{"formula": "Ba3HfTi2O9", "sg": "Amm2", "xc": "MACE-MPA-0+D3(BJ) (machine-learned potential)", "Hill-averaged shear modulus GH [GPa]": 84.94, "isotropic Young's modulus in the Voigt–Reuss–Hill (VRH) scheme [GPa]": 209.4, "Poisson's ratio νH in the Hill approximation": 0.232, "longitudinal wave velocity of the polycrystalline aggregate [km/s]": 6.032, "speed of sound (shear waves, polycrystal) [km/s]": 3.562, "Debye temperature from elastic constants [K]": 490.7}
{"formula": "ordered Sn0.1Ge0.7Si0.2", "sg": "R3m", "case": "under biaxial strain of +0.75% in the (0001) plane", "xc": "PET-OMat-S (machine-learned potential)", "E_strain [meV atom⁻¹]": 1.120, "⟨σ∥⟩ (tension positive) [GPa]": 0.983}
{"formula": "ZrMoSi2", "sg": "R-3m", "xc": "PET-MAD-S 1.6 (machine-learned potential)", "remark": "without LO-TO splitting", "highest-frequency Γ mode without LO–TO splitting [cm⁻¹]": 365}
{"formula": "InAlS3", "sg": "Cm", "case": "uniaxially strained by -3% along [010], zero transverse strain", "xc": "GW (G0W0 from PBE)", "computed lowest direct band-gap energy E_dir [eV]": 2.632}
{"formula": "ordered Sn0.5Ge0.5O2", "sg": "Pmn2_1", "case": "under biaxial strain of -3% in the (010) plane", "xc": "PBE", "longest O bond length in the first coordination shell [Å]": 2.115}
{"formula": "ordered HgSe0.5Te0.5", "sg": "P3m1", "xc": "PBEsol", "lowest zone-center optical phonon frequency (negative if imaginary) [cm⁻¹]": 17.87}
{"formula": "Ga5Al3P4As4", "sg": "R3m", "case": "under biaxial strain of +2% in the (10-10) plane", "xc": "PBEsol+D3(BJ)", "orientationally averaged effective hole mass (harmonic average) [m0]": 0.187}
{"formula": "ScTaO4", "sg": "P-1", "case": "uniaxially strained by +1.5% along [100], zero transverse strain", "xc": "SevenNet-l3i5 (machine-learned potential)", "E_strain [meV atom⁻¹]": 2.295, "σ_uniaxial (tensile > 0) [GPa]": 4.339}
{"formula": "Ta3CN2", "sg": "Amm2", "case": "under biaxial strain of -0.5% in the (001) plane", "xc": "MACE-MPA-0 (machine-learned potential)", "E_strain [meV atom⁻¹]": 0.601, "⟨σ∥⟩ (tension positive) [GPa]": -1.690}
{"formula": "HfSnS4", "sg": "P-3m1", "case": "under biaxial strain of -0.8% in the (0001) plane", "xc": "PBE+D3(BJ)", "E_strain [meV atom⁻¹]": 1.522, "⟨σ∥⟩ (tension positive) [GPa]": -1.331}
{"formula": "AlNbO4", "sg": "P2_1/c", "xc": "PBE", "cell length a [Å]": 4.851, "b-axis length [Å]": 4.911, "unit-cell parameter c [Å]": 4.859, "density [g/cm^3]": 5.278, "average distance from each atom to its closest neighbor [Å]": 1.936, "conventional unit cell angle β [deg]": 91.49}
{"formula": "alpha-Si3N4", "sg": "P31c", "case": "+2.4% uniaxial strain along [11-20], other dimensions held", "experimental value": "Si3N4 (amorphous): electron mass = 0.5 m_e (film, approximate value)", "xc": "GFN1-xTB (tight binding)", "electron effective mass m* [m0]": 0.83}
{"formula": "Tl5CrF9", "sg": "Pmc2_1", "xc": "r2SCAN", "net magnetization [Bohr magnetons per atom]": 0.1}
{"formula": "Sn2SSe", "sg": "P4/mmm", "xc": "PBE", "cell length a [Å]": 4.211, "unit-cell parameter c [Å]": 5.959, "density [g/cm^3]": 5.476, "average distance from each atom to its closest neighbor [Å]": 2.977, "shortest bond length from Sn to its first coordination sphere [Å]": 2.977, "longest Sn bond length in the first coordination shell [Å]": 2.979}
{"formula": "InSbS2", "sg": "R-3m", "xc": "PET-OMAD-S (machine-learned potential)", "E_f [eV per atom]": -0.3}
{"formula": "Cu3AsSe4", "sg": "I-42m", "case": "at 1.5 GPa", "xc": "CHGNet 0.3.0 (machine-learned potential)", "mean atomic volume [Å^3/atom]": 22}
{"formula": "AsFeO2S", "sg": "Pmm2", "xc": "optB88-vdW", "remark": "doubtful: it includes the strain energy of another functional's geometry", "E_f [eV per atom]": -0.6}
{"formula": "Zr3Te2S", "sg": "R32", "xc": "LDA", "remark": "without LO-TO splitting", "highest-frequency Γ mode without LO–TO splitting [cm⁻¹]": 265}
{"formula": "AsAlNSb", "sg": "P3m1", "xc": "PBE", "E_f [eV per atom]": 0.3}
{"formula": "Li2TaVO6", "sg": "R3", "case": "under uniaxial strain of +2% in the [0001] direction", "xc": "PBE", "mean atomic volume [Å^3/atom]": 10}
{"formula": "ordered Mg0.125Zn0.875O", "sg": "Pm", "case": "under biaxial strain of +1.6% in the (010) plane", "xc": "PET-OMat-S (machine-learned potential)", "E_strain [meV atom⁻¹]": 3.751, "⟨σ∥⟩ (tension positive) [GPa]": 3.059}
{"formula": "PbZrO3", "sg": "P4mm", "case": "-0.75% biaxial strain in the (001) plane", "xc": "HSE06@PBE", "computed lowest direct band-gap energy E_dir [eV]": 3.820}
{"formula": "MgAl4GeN6", "sg": "Cm", "xc": "PBEsol", "electron effective mass m* [m0]": 0.29}
{"formula": "BaV2O5", "sg": "C2", "xc": "PBE+U", "E_f [eV per atom]": -2.8}
{"formula": "Pb3Ti2SnO9", "sg": "P4/mmm", "case": "at 3 GPa", "xc": "HSEsol", "computed lowest direct band-gap energy E_dir [eV]": 2.887}
{"formula": "Ga2B3N3P2", "sg": "Cm", "xc": "PET-OMat-S (machine-learned potential)", "lowest zone-center optical phonon frequency (negative if imaginary) [cm⁻¹]": -210.8}
{"formula": "Ni2MnGa", "sg": "Fm-3m", "xc": "PBE", "lowest zone-center optical phonon frequency (negative if imaginary) [cm⁻¹]": 162.1}
{"formula": "In2GaAlO6", "sg": "Cm", "xc": "LDA", "remark": "doubtful: it includes the strain energy of another functional's geometry", "E_f [eV per atom]": -2.3}
{"formula": "CoPdNiSi6", "sg": "Imm2", "xc": "optB88-vdW", "mean atomic volume [Å^3/atom]": 14}
{"formula": "CdGa2S4", "sg": "Fd-3m", "experimental value": "CdGa2S4 (I-4): electron mass = 0.21 m_e (single crystal, along c, 10 K, analysis of measured exciton spectra)", "xc": "r2SCAN", "electron effective mass m* [m0]": 0.47}
{"formula": "SiAl2", "sg": "I4/mmm", "xc": "PBE", "density [g/cm^3]": 2.885, "average distance from each atom to its closest neighbor [Å]": 2.727, "cell length a [Å]": 2.919, "unit-cell parameter c [Å]": 11.08, "mean Si-site bond distance (CN = 12) [Å]": 2.791}
{"formula": "CoAg", "sg": "P-6m2", "case": "under uniaxial strain of -2.4% in the [1-100] direction", "xc": "PBEsol", "average Poisson strain [%]": 0.879}